## calcium magnesium disilicate diopside
PBE+D3(BJ) results
m_h* (harmonic average over directions): 2.224 m_0

## defect chalcopyrite CdGa2Se4 (I-4), +2% biaxial strain in the (110) plane
PBEsol results
calculated E_g: 1.22 eV
experiment: unstrained CdGa2Se4 (I-4): band gap = 2.43 eV

## VTa2NbO8 (Cmmm, no. 65)
rSCAN results
remark: doubtful: it includes the strain energy of another functional's geometry
E_f: -2.92 eV/atom

## ZrGeN2 (R-3m)
PET-OMat-S (machine-learned potential) results
lowest ω_opt(Γ) (< 0 if imaginary): -162.4 cm-1

## MnCoSb2As2 (Pm), at 12 GPa
LDA results
V/N: 16.0 Å³ per atom

## HfSi4C5 (P3m1, no. 156)
PBEsol results
calculated lowest direct band-gap energy E_dir: 1.333 eV

## PdCd3 (Pm-3m, no. 221)
r2SCAN+rVV10 results
V/N: 18.2 Å³ per atom

## ordered Hf0.5Ti0.5O2 (F-43m, no. 216)
PBE results
V/N: 27.4 Å³ per atom

## Ga4AlNAs4 (R3m, no. 160)
SevenNet-0 (machine-learned potential) results
V/N: 21.4 Å³ per atom

## W2MoO9 (Cmmm), +1% biaxial strain in the (001) plane
PBEsol results
remark: doubtful: the gap is so narrow that the bands may be inverted
average electron effective mass: 0.22 m_0

## ordered AlP0.75As0.25 (Pm, no. 6), ε_biax = +0.75% in the (100) plane
PBEsol results
calculated lowest direct band-gap energy E_dir: 1.325 eV

## ordered Ge0.25Si0.75O2 (C2/m, no. 12), ε_biax = -1% in the (010) plane
HSE06@PBE results
calculated lowest direct band-gap energy E_dir: 6.193 eV

## W2CoB2 (Immm, no. 71)
r2SCAN results
DOS within ~0.2 eV of E_F: 0.464 states/eV per atom

## MgCd2Zn3O6 (P3m1, no. 156)
LDA results
remark: doubtful: it includes the strain energy of another functional's geometry
E_f: -1.65 eV/atom

## VMnP2S6 (C2)
PBE results
magnetization M: 0.20 μB per atom

## HfZrS4 (P-4m2)
PBEsol results
E_f: -1.38 eV/atom

## tiemannite (mercury(II) selenide), ε_biax = +2.4% in the (001) plane, all other strains zero
PET-OMat-S (machine-learned potential) results
lowest ω_opt(Γ) (< 0 if imaginary): 98.74 cm-1

## LaLuSc2O6 (P-3m1, no. 164), ε_biax = +1% in the (0001) plane
PBE results
m_h* (harmonic average over directions): 1.954 m_0
strain energy per atom: 1.978 meV per atom
average in-plane stress (σ_xx + σ_yy)/2 (tensile > 0): 2.218 GPa

## SrEu3O4 (Pm-3m, no. 221)
PBEsol+U results
magnetization M: 2.62 μB per atom

## In5GaP6 (P-4m2, no. 115)
PET-MAD-S 1.6+D3(BJ) (machine-learned potential) results
E_f: -0.37 eV/atom

## ordered Ga0.8Al0.2As (I-4, no. 82), ε_biax = -2.4% in the (001) plane
GFN1-xTB (tight binding) results
strain energy per atom: 7.479 meV per atom
average in-plane stress (σ_xx + σ_yy)/2 (tensile > 0): -2.219 GPa

## ordered Hf0.4Zr0.6Se2 (C2/m, no. 12), +0.75% uniaxial strain parallel to [010]
PET-OMAD-S (machine-learned potential) results
strain energy per atom: 0.481 meV per atom
uniaxial stress σ (positive in tension): 1.005 GPa

## ordered BaSi0.5Ge0.5F6 (C2/m, no. 12)
HSE06@PBE results
calculated E_g: 8.53 eV

## Au2In3Sb (R3m, no. 160), ε_biax = -1.5% in the (0001) plane
PBE results
DOS within ~0.2 eV of E_F: 0.402 states/eV per atom
average in-plane stress (σ_xx + σ_yy)/2 (tensile > 0): -0.858 GPa